| Crystal | Symmetry | Case | Method | Remark | Enthalpy of formation [eV/atom] | expt. |
|---|---|---|---|---|---|---|
| GaAlBAs3 | Imm2 | - | PET-OMAD-S (machine-learned potential) | - | -0.09 | - |
| Ti4AgAu5 | Cmmm | - | MACE-MPA-0 (machine-learned potential) | - | -0.30 | - |
| Sc3PdGe3 | C2/m | - | r2SCAN | - | -0.93 | - |
| Hf2ZrS4Te2 | C2/m | 2D sheet, 1 layer | rev-vdW-DF2 | doubtful: it includes the strain energy of another functional's geometry | -1.35 | - |
| Hf4RhCu | P4/mmm | - | WC | doubtful: it includes the strain energy of another functional's geometry | -0.38 | - |
| ordered AlP0.4As0.6 | Imm2 | - | WC | doubtful: it includes the strain energy of another functional's geometry | -0.51 | - |
| Ba5Cd6 | P-6m2 | - | r2SCAN | - | -0.31 | - |
| IrSnTe4 | C2/m | - | r2SCAN | doubtful: it includes the strain energy of another functional's geometry | -0.24 | - |
| Hf3Co2Ga4 | P-6 | - | vdW-DF2 | doubtful: it includes the strain energy of another functional's geometry | -0.31 | - |
| ordered Zr0.5Ti0.5O2 | P2/c | - | PBEsol | - | -3.36 | ZrTiO4 (alloy, Pbcn): formation enthalpy -2024 kJ/mol (298 K, oxide-melt solution calorimetry) |
| Rh2AgZn3 | P4/mmm | - | WC | doubtful: it includes the strain energy of another functional's geometry | -0.31 | - |
| Ti8NbWN10 | Cmmm | - | PET-OMAD-S (machine-learned potential) | - | -1.68 | - |
| MgTl2Cl4 | C2/m | - | PET-MAD-S 1.6 (machine-learned potential) | - | -1.62 | - |
| Ga2AsBi | I-42d | - | PBEsol+D3(BJ) | - | -0.07 | - |
| LaAuO | R-3m | - | r2SCAN | - | -2.34 | - |
| Li3CuAgO4 | Cm | - | MACE-MPA-0 (machine-learned potential) | - | -1.24 | - |